{"compound": "Sr2SnS3F2", "space_group": "Pnma", "method": "BLYP", "lattice constant a [Å]": 6.122, "lattice constant b [Å]": 19.371, "lattice constant c [Å]": 6.156, "experiment": "a = 5.936, b = 18.842, c = 5.949 Å (diffraction, on the paper's own axes)"}
{"compound": "Ce3Pd3Bi4", "space_group": "I-43d", "method": "AM05", "lattice constant a [Å]": 9.895, "experiment": "a = 10.058 Å (cubic Y3Sb4Au3 type, XRD)"}